r2SCAN predicts that ordered RuGe₀.₇₅Sn₀.₂₅ in R3 (remark: doubtful: the gap is so narrow that the bands may be crossed or inverted) has a calculated bandgap energy of 0.11 eV.

HSE06 predicts that ordered InP₀.₈₇₅As₀.₁₂₅ in Cm has a calculated bandgap energy of 1.26 eV.

GW (G₀W₀@PBE) gives Ga4AsP3 in P-43m a calculated bandgap energy of 1.80 eV. As measured, GaP0.75As0.25 (alloy, F-43m) has a band gap of 2.12 eV (300 K, indirect, single-crystal epitaxial film, optical measurement).

r2SCAN predicts that ordered Hf₀.₈Zr₀.₂N in R3̄m has a calculated bandgap energy of 0.00 eV.

HSEsol gives PZT 50/50 in P4/mbm a calculated bandgap energy of 2.50 eV.

GW (G₀W₀@PBE) predicts that alpha-lithium aluminate has a calculated bandgap energy of 8.94 eV.

HSE06@PBE gives LiTaO3 in P4/mbm a calculated bandgap energy of 4.22 eV. In the lab, LiTaO3 (R3c) shows a band gap of 4.71 eV (UV absorption edge).

PBE+SOC gives rock-salt tin selenide in Fm3̄m a calculated bandgap energy of 0.19 eV. Measurements on SnSe (orthorhombic Pnma layered) find a band gap of 0.86 eV (300 K, earlier reports).

WC gives MoHfSiN in R3m a calculated bandgap energy of 0.00 eV.

PBEsol predicts that Si₂GeN₄ in P1 (-0.5% uniaxial deformation along [010]) has a calculated bandgap energy of 3.68 eV.

r2SCAN+D3(BJ) predicts that CuPt-ordered Ga2PAs in R3m has a calculated bandgap energy of 1.53 eV. As measured, GaP0.5As0.5 (alloy, F-43m) has a band gap of 2.05 eV.

LDA predicts that BaSrHf₂O₆ in Fm3̄m has a calculated bandgap energy of 3.59 eV.